Calculated properties

formula, symmetry, method, result, measured
BiSeBr, Pmn21, HSE06, computed smallest direct gap 2.09 eV, "BiSeBr (Pnma): smallest direct gap 1.54 eV (film, room-temperature photoluminescence peak)"
BiAlF6 (bismuth aluminum fluoride), "R-3, #148", HSE06, computed smallest direct gap 7.04 eV, -
Cs2TiH6, R32, r²SCAN, computed smallest direct gap 3.22 eV, -
ZrS3 (zirconium trisulphide), "P21/m, #11", HSE06+D3, computed smallest direct gap 2.01 eV; mass density 3.93 g/cc; decomposition energy ΔE_d (compound minus competing phases) -126 meV atom⁻¹, "smallest direct gap 2.57 eV (ZrSe3 type, single crystal, E perpendicular to b, optical absorption), density 3.82 g/cm³"
CsAgMgTe2 (cesium silver magnesium telluride), "I-4m2, #119", r²SCAN+rVV10, computed smallest direct gap 2.24 eV, -
YHSe, "P-6m2, #187", HSE06, computed smallest direct gap 2.73 eV; mass density 5.66 g/cc; decomposition energy ΔE_d (compound minus competing phases) -91 meV atom⁻¹, -
YInSiO5, C2/c, r²SCAN, computed smallest direct gap 3.63 eV, -
GaSeBr, "Pnnm, #58", HSE06+D3, computed smallest direct gap 3.22 eV; mass density 4.74 g/cc; decomposition energy ΔE_d (compound minus competing phases) 9 meV atom⁻¹, GaSeBr (phase not stated): density 3.96 g/cm³
CuBSeS, "Cc, #9", HSE06, computed smallest direct gap 2.37 eV, -
GeTe (germanium(II) telluride), "Pnma, #62", HSE06, computed smallest direct gap 0.85 eV; computed electronic band gap E_g with SOC included 0.48 eV, "GeTe (R3m): optical gap 0.8 eV (crystalline, approximate absorption edge, probably Burstein-shifted above the true gap)"
Ba4SbTe2F7, R3m, HSE06+D3, computed smallest direct gap 1.86 eV; mass density 5.48 g/cc; decomposition energy ΔE_d (compound minus competing phases) 46 meV atom⁻¹, -
wurtzite-kesterite Ag2ZnSiS4, -, HSE06, computed smallest direct gap 3.05 eV; mass density 4.29 g/cc; decomposition energy ΔE_d (compound minus competing phases) -20 meV atom⁻¹, "band gap 3.28 eV (monoclinic, direct), density 4.366 g/cm³ (monoclinic, calculated from X-ray cell)"
LiIn3Br6 (lithium indium bromide), "P21/c, #14", HSE06, computed smallest direct gap 2.30 eV, -
LiBiS2 (lithium bismuth sulfide), "R-3m, #166", r²SCAN, computed smallest direct gap 1.77 eV, -
LiBi2SbO6, "R3, #146", PBEsol, computed smallest direct gap 3.29 eV, -
ZnSbAs, Pna21, r²SCAN+D4, computed smallest direct gap 1.06 eV, -
CsTlSeS2, "Cc, #9", r²SCAN+rVV10, computed smallest direct gap 1.53 eV, -
CsTlSn2Te4 (cesium thallium tin telluride), "I222, #23", HSE06, computed smallest direct gap 0.99 eV, -
wolframite-type ScTaO4, P2/c, HSE06, computed smallest direct gap 5.81 eV; computed electronic band gap E_g with SOC included 5.80 eV, -
TlIn3I2Br2, "Pmm2, #25", HSE06, computed smallest direct gap 1.76 eV, -
InF3, R-3c, r²SCAN, computed smallest direct gap 5.15 eV, band gap 8.2 eV
CdSi(PO4)2, "C2/m, #12", r²SCAN, computed smallest direct gap 4.57 eV, -
cubic BaF2, Fm-3m, HSE06, computed smallest direct gap 8.95 eV, "smallest direct gap 11.0 eV (fluorite, single crystal, Γ15-Γ1 interband transition, above exciton peak, reflection spectra)"
PdMoO4 (palladium molybdenum oxide), "P42/m, #84", HSE06, computed smallest direct gap 2.89 eV; mass density 2.96 g/cc; decomposition energy ΔE_d (compound minus competing phases) 8 meV atom⁻¹, -
Sc2TiO5 (scandium titanium oxide), "Cmcm, #63", HSE06, computed smallest direct gap 5.01 eV, -
RbAlSiO4, "Pna21, #33", HSE06, computed smallest direct gap 6.25 eV, -
NiCoO2 (nickel cobalt oxide), "R-3m, #166", HSE06, computed smallest direct gap 4.35 eV; mass density 6.65 g/cc, -
Zn(IO3)(OH), "Cc, #9", HSE06, computed smallest direct gap 5.21 eV, -
Si7PH7, "Pm, #6", HSE06, computed smallest direct gap 2.35 eV, -
P2TeO7, "P-1, #2", HSE06, computed smallest direct gap 5.58 eV, -
Cs2SrPbF6, Pc, HSE06, computed smallest direct gap 5.21 eV, -
Pb2(BF4)F3, "P31m, #157", HSE06, computed smallest direct gap 5.45 eV, -